Q: What does r2SCAN give for the cesium bismuth nitride CsBiN [#12]?
A: The electronic density of states near the Fermi level (within about 0.2 eV) is 0.552 states/eV per atom.

Q: What does AFQMC give for the barium zinc bismuth hydride BaZnBiH [#156]?
A: The cohesion energy is 2.724 eV atom⁻¹.

Task: estimate the r2SCAN result for ordered Sn0.25Si0.75 [#8].
Answer: E_form 0.1 eV atom⁻¹

Q: What does PET-MAD-S 1.6 (machine-learned potential) give for In2GaAsPSb [Cm] (remark: without LO-TO splitting)?
A: The highest phonon wavenumber at q = 0 (without LO–TO splitting) is 335 1/cm.

Task: estimate the r2SCAN+D3(BJ) result for O1-NiO2 [#164] (-1.6% axial strain in the [1-100] direction).
Answer: lowest zone-centre optic mode frequency (negative when imaginary) 531.2 1/cm

Task: estimate the PBEsol result for the lithium strontium antimonide LiSrSb [#129].
Answer: volume per atom 27 Å³/atom
Measurements on LiSrSb (Pnma) find a volume of 27.29 Å³/atom (diffraction).

Task: estimate the r2SCAN result for intermetallic Zr5Mo [#12] ((001) plane strained biaxially by +1.2%) (remark: without LO-TO splitting).
Answer: highest phonon wavenumber at q = 0 (without LO–TO splitting) 192 1/cm

Task: estimate the r2SCAN result for TiN [P63/mmc] (started as P63/mmc).
Answer: electronic density of states near the Fermi level (within about 0.2 eV) 0.487 states/eV per atom, average electron speed at the Fermi level 4.871 10⁵ m/s, directionally averaged bare plasma frequency 5.616 eV, Drude plasma frequency for light polarized in the basal plane 5.250 eV, ω_p ∥ c 6.284 eV and ρ × λ (directional average) 8.610 10⁻¹⁶ Ω m²
When TiN (Fm-3m) is measured, the plasma energy is 7 eV.